Calculated properties

formula	space group	system	functional	result	experimental value
HgSnSe3	P3m1	uniaxial [11-20] strain of +3.6%	PBE+D3(BJ)	density of states within about 0.2 eV of the Fermi energy 0.500 states/eV per atom; E_strain 4.316 meV atom⁻¹; uniaxial stress (+ tensile, − compressive) 1.522 GPa	-
Mg2SnSiO6	R3	-	rigid-ion Morse (force field)	lowest zone-centre optic mode frequency (negative when imaginary) 185.9 cm^-1	-
RhCo3Ni4Al8	P4/mmm	-	PET-OMat-S (machine-learned potential)	V/N 12.1 Å³ per atom	-
Mg4SnZnO6	P2/m	-	GGA-PBEsol	unit-cell parameter a 5.349 Å; b 3.057 Å; c lattice constant 7.766 Å; mass per unit volume 4.935 g/cm^3; average distance from each atom to its closest neighbor 2.124 Å; conventional-cell β 90.87 °	-
InAgSi2O6	I-42m	at 8 GPa	GGA-PBE	volume change -3.356 %	-
Sr2BiNbO6	Amm2	-	r2SCAN meta-GGA	mass per unit volume 4.129 g/cm^3; average distance from each atom to its closest neighbor 2.027 Å; unit-cell parameter a 7.739 Å; b 6.125 Å; c lattice constant 9.724 Å; average distance from the Sr site to its 3 nearest neighbors 2.474 Å	-
WSTe	R3m	-	PBE+D3(BJ)	V/N 20.0 Å³ per atom	-
ordered Ge0.2Si0.8C	R3m	constrained to the SnSi4C5 lattice	HSE06 hybrid DFT	calculated min. direct gap 4.210 eV	-
B1 LiF	-	uniaxial [001] strain of +0.5%	PBEsol+D3	V/N 7.9 Å³ per atom	unstrained LiF (Fm-3m): volume = 8.17 Å³/atom (diffraction)
Cs2LiAsI6	P4/mmm	biaxial ε∥ = +2%, (001) plane	GGA-PBEsol	density of states within about 0.2 eV of the Fermi energy 0.388 states/eV per atom; E_strain 3.709 meV atom⁻¹; mean biaxial stress (tension positive) 0.757 GPa	-
Na4Mn4PAs3	Pmm2	AFM stacking of FM (100) layers	DFT-LDA	maximum spin magnetic moment on a single atom 3.683 μB	-
VO	R-3m	-1% uniaxial strain along [0001]	PBEsol+U	net magnetization 0.00 μB/atom	-
GeSi3C3Sn	P3m1	uniaxial [11-20] strain of +0.8%	GGA-PBE	density of states within about 0.2 eV of the Fermi energy 0.127 states/eV per atom; E_strain 0.520 meV atom⁻¹; uniaxial stress (+ tensile, − compressive) 1.623 GPa	-
Sc3InN4	R-3m	-4.5% uniaxial strain along [0001], other dimensions held	PET-OMAD-S+D3(BJ) (machine-learned potential)	E_strain 28.30 meV atom⁻¹; uniaxial stress (+ tensile, − compressive) -18.23 GPa	-
CaZnO2	P-6m2	-	GGA-PBEsol	calculated min. direct gap 1.171 eV	-
TiSnS4	P-3m1	biaxial ε∥ = +1.6%, (0001) plane	HSE06 hybrid DFT	calculated band gap 0.97 eV	-